Calculated properties

When TiVGe in I4/mmm is calculated with PBEsol (remark: without LO-TO splitting), the highest-frequency Γ mode without LO–TO splitting is 326 cm^-1.
We ran r2SCAN on the (110) surface of Pt5NiCu4 in P4/mmm (5.8 Å film) and found that its calculated band gap is 0.0 eV.
When the neutral Te vacancy (VTe) (next to 1 Cd, 1 Hg and 2 Mg) in ordered Mg0.4Cd0.4Hg0.2Te in C2, No. 5 (30-atom supercell, referenced to the pure elements) is calculated with PET-OMAD-S (machine-learned potential), the formation energy is 2.1 eV.
We ran optB88-vdW on Mg3RhAl3Si2 (10-10) in P-62m, No. 189 (11.6 Å slab) and found that its work function Φ is 4.2 eV.
When Li6Zn5Sn in Immm is calculated with SG4, the DOS within ~0.4 eV of E_F is 0.262 states/eV per atom.
We ran HSE06 on Fe3As (10-10) in P63/mmc, No. 194 (8.7 Å slab) and found that its calculated band gap is 0.0 eV.
We ran HISS+SOC on LaIrAl2 in R3m, No. 160 and found that its calculated band gap is 0.0 eV.
We ran OFR2 on Ti-site Zr (ZrTi) (site 2 of 2) in Ti3NiS6 in P-31c, No. 163 (1 out of 12) and found that its DOS within ~0.4 eV of E_F is 0.450 states/eV per atom.
We ran LDA on P-site Sn (SnP) (site 2 of 2) in Al7P4As3 in C2, No. 5 (1 out of 8) (remark: doubtful) and found that its M_tot per cell is 0.000 μ_B and its highest spin moment of any atom is 0.000 μ_B.
We ran HSE06 on CaAuCuGe2 (100) in I-4m2, No. 119 (10.6 Å slab) (remark: doubtful: it includes the strain energy of another functional's geometry) and found that its surface energy is 1.0 J m-2.
We ran optPBE-vdW on Cd3Hg2ZnSbSe5 in P1, No. 1 (pair in the middle configuration) (remark: doubtful: it includes the strain energy of another functional's geometry) and found that its binding energy E_b of the defect pair (negative for attraction) is -0.245 eV.
When MgNiIn in Pnma, No. 62 is calculated with rev-vdW-DF2, the DOS within ~0.4 eV of E_F is 0.489 states/eV per atom.
We ran HSE06 on W substituting for Ti in tetragonal SrTiO3 in I4/mcm (1 in 8) (remark: doubtful) and found that its calculated widest gap in the density of states around E_F is 3.227 eV. Measurements on undoped SrTiO3 (perovskite, I4/mcm) find a band gap of 3.26 eV (single crystal, 3 K, optical absorption).
When Ti7Fe4Co2 in C2/m is calculated with r2SCAN (remark: doubtful), the mean atomic volume is 14 Å³/atom.
When Mg substituting for Al in A15 Mo3Al in Pm-3n (1 in 8) is calculated with HSE06, the DOS within ~0.4 eV of E_F is 0.340 states/eV per atom.
We ran PBEsol on Si substituting for In in rock-salt InAs in Fm-3m (25% Si) and found that its DOS within ~0.4 eV of E_F is 0.461 states/eV per atom.
When Cr-site Nb (NbCr) in CrAuSe4 in P2/m, No. 10 (1 out of 4) is calculated with r2SCAN+rVV10 (remark: doubtful: it includes the strain energy of another functional's geometry), the substitution energy E_sub is 0.3 eV.
We ran GAM on Ba2MgAu in R3m and found that its DOS within ~0.4 eV of E_F is 1.026 states/eV per atom.
We ran r2SCAN+D3(BJ)-ATM on Y3AgZn2 (101) in P4/mmm, No. 123 (6.7 Å slab) and found that its work function Φ is 3.4 eV.
We ran r2SCAN on the (11-20) surface of SrMgGa4 in P6/mmm (9.1 Å film) and found that its surface energy is 0.7 J m-2.
We ran MVS on YRhGe in Pnma and found that its DOS within ~0.4 eV of E_F is 0.508 states/eV per atom.
We ran HSE06 on the (101) surface of MgSc4Al5 in P4/mmm (6.2 Å film) and found that its DOS within ~0.2 eV of E_F is 0.561 states/eV per atom.
When W-site Ti (TiW) in hexagonal WC in P-6m2, No. 187 (1 out of 18) is calculated with r2SCAN, the substitution energy E_sub is 0.1 eV.
When ScNiCu in I4mm, No. 107 is calculated with PBEsol, the calculated band gap is 0.0 eV.
We ran r2SCAN on P-site Sb (SbP) in MgPt5P in P4/mmm, No. 123 (1 out of 4) and found that its lattice parameter along the a axis is 3.941 Å, its c-axis length is 7.062 Å, its average nearest-neighbor distance at the 8-coordinate dopant site is 2.578 Å and its ΔV_atom/V_atom is 3.142 %.
We ran PBEsol on Zn-site Co (CoZn) in chalcopyrite ZnGeP2 (1 out of 8) (remark: doubtful) and found that its M_tot per cell is 0.185 μ_B and its highest spin moment of any atom is 0.107 μ_B.
When BaIrO3 in C2/c, No. 15 is calculated with HSEsol, the DOS within ~0.4 eV of E_F is 0.409 states/eV per atom.
When a (100) surface slab of MnAu3 (≈8 Å thick, Au → Ag substitution at the outermost Au sites) is calculated with WC (remark: doubtful), the spin polarisation in the vicinity of the Fermi level is -31.94 %.
We ran LDA on a freestanding sheet of Sb6S3Se2Te4 in Cm, No. 8 (2-layer stack) and found that its calculated band gap is 0.4 eV.
We ran r2SCAN on the (001) surface of Rh2Ga5 in C2/c (10.7 Å film) and found that its DOS within ~0.2 eV of E_F is 0.279 states/eV per atom.
When ErNi4Cd in F-43m, No. 216 is calculated with mBEEF, the DOS within ~0.4 eV of E_F is 0.968 states/eV per atom, the spin polarisation in the vicinity of the Fermi level is -48.61 % and the highest spin moment of any atom is 2.602 μ_B.
When Mo4S3Te5 in Cm is calculated with r2SCAN+rVV10, the average electron effective mass is 0.85 m_0.